Computed values

| Crystal | Symmetry | System | lab value | Method | Remark | Result |
|---|---|---|---|---|---|---|
| Pb3Cd3SSe5 | P3m1 | - | - | HSE12s | - | calculated band-gap energy 1.52 eV |
| RuPd2Au6 | Immm, #71 | - | - | AM05 | doubtful | total magnetic moment per atom 0.24 μB/atom |
| delta-WN | P-6m2 | - | - | r2SCAN | - | longitudinal sound velocity vl (polycrystalline) 6.323 km/s; transverse sound velocity vt of the polycrystalline aggregate 3.353 km/s; ΘD (elastic) 513.6 K |
| K2Mg2SbBi | I-4m2, #119 | - | - | PBEsol | - | cell volume per atom 32.1 Å³/atom |
| Pd3Cu2In2 | C2/m, #12 | - | - | r2SCAN | - | DOS within ~0.2 eV of EF 0.338 states/eV per atom |
| LaHfNO2 | Pmma, #51 | - | - | r2SCAN+rVV10 | - | harmonic average of the effective mass of holes over crystal directions 0.630 m_e |
| calcium ferrite-type CaAl2O4 | Pnma | +1.5% biaxial strain in the (001) plane | unstrained CaAl2O4 (P21/c): volume 12.76 Å³/atom (diffraction) | PET-OMat-S (machine-learned potential) | - | cell volume per atom 9.9 Å³/atom |
| CH7N7O4 | Pc, #7 | - | volume 9.59 Å³/atom (293 K, diffraction) | r2SCAN+D3(BJ) | - | cell volume per atom 8.9 Å³/atom |